DFT results

crystal, space group, functional, mean atomic volume [Å^3/atom], experiment
monoclinic AgBr8Pu2Rb, P2/m, r²SCAN+rVV10, 35, -
tetragonal CePS4, I4_1/acd, r²SCAN, 25, -
La2CoPdC, P4/mmm, r²SCAN, 21, -
YMn2Si, R3m, r²SCAN, 18, -
rhombohedral Au6Ba12Rh, R-3, r²SCAN, 43, -
Ba2Cu3ZnGe4, P-4m2, r²SCAN, 20, -
rhombohedral MnS8Zr4, R-3m, r²SCAN, 21, -
tetragonal europium disilicide (EuSi2), I4_1/amd, r²SCAN, 21, EuSi2 (P6/mmm): volume 21.24 Å³/atom (diffraction)
orthorhombic CrMo2O8Tl, Pnma, r²SCAN+U, 16, -
monoclinic Cl6Rb3V, C2/c, r²SCAN+U+rVV10, 28, -
monoclinic nickel diselenite (NiSe2O5), C2/c, r²SCAN+U+rVV10, 13, -
orthorhombic N2NbY, Pnma, r²SCAN, 13, -
rhombohedral AlCuSc4Zn2, R-3m, r²SCAN, 18, -
La3Pd, Pnma, r²SCAN, 32, -
tetragonal FePt2Zn, I4/mmm, r²SCAN, 14, -
hexagonal AlCuGaMg3Y3, P-6, r²SCAN, 22, -